Calculated properties

With BLYP, we obtain for Sn₂GeSeTe₂ (P3̄m1) (+1.6% biaxial strain in the (0001) plane) a calculated direct band gap of 0.407 eV.
With GGA-PBEsol, we obtain for SrCaTiSnO₆ (I4̄) (remark: doubtful) a harmonic mean of the directional hole effective masses of 2.182 m_e.
Calculations on Nb2MnCoSb2 (R3m) with LDA (remark: doubtful: the gap is so narrow that the bands may be inverted) yield an electron effective mass m* of 0.29 m_e.
Calculations on BaBiO₂Cl (Cmcm) with GGA-PBE yield a calculated bandgap of 3.38 eV. Measurements on it find a band gap of 3.71 eV (powder, UV-vis diffuse reflectance).
Calculations on Si₂CGe (P4̄m2) (+1% biaxial strain in the (001) plane) with GFN1-xTB (tight binding) (remark: without LO-TO splitting) yield a highest Γ-point phonon frequency of 479 cm⁻¹.
With GGA-PBEsol, we obtain for RuCoNi (P2₁/m) a minimum distance from Co to its nearest neighbors of 2.469 Å and a longest center-to-vertex distance in the Co coordination polyhedron of 2.558 Å.
Calculations on LaLuAl₂O₆ (R3) (+1% biaxial strain in the (0001) plane) with GGA-PBE yield a strain perpendicular to the (0001) plane of -0.505 %.
Calculations on face-centered cubic Pd (-3% biaxial strain in the (001) plane, other dimensions held) with LAK yield a density of electronic states g(E) within roughly 0.2 eV on either side of the Fermi level of 2.042 states/eV per atom, an avg. Fermi velocity vF of 2.829 10⁵ m/s, an E_strained − E_unstrained of 27.45 meV per atom and an average of the two in-plane principal stresses (tension taken as positive) of -9.887 GPa.
With PET-MAD-S 1.6+D3(BJ) (machine-learned potential), we obtain for BiAsO4 (I41/a) (+1% biaxial strain in the (001) plane) an E_strained − E_unstrained of 1.962 meV per atom and an average of the two in-plane principal stresses (tension taken as positive) of 2.512 GPa.
With GGA-PBEsol, we obtain for W2O3Te3 (Cmmm) a ρ_calc of 7.168 g cm⁻³, an average nearest-neighbour interatomic distance of 2.190 Å, a cell length a of 9.262 Å, a cell parameter along the b axis of 10.60 Å, a c of 3.769 Å and an average distance from the Te site to its 2 nearest neighbors of 2.709 Å.
Calculations on ordered BaSe₀.₇₅S₁.₂₅ (P1) with HSE06@PBE yield a calculated bandgap of 2.17 eV.
Calculations on ScBiGa₂O₆ (R3) with SevenNet-0+D3(BJ) (machine-learned potential) yield a shear modulus (VRH average) of 62.09 GPa, a Young's modulus (Voigt–Reuss–Hill average) of 162.8 GPa, a C11 of 271.6 GPa, a C12 of 138.8 GPa, a C13 of 84.14 GPa and a C33 of 181.1 GPa.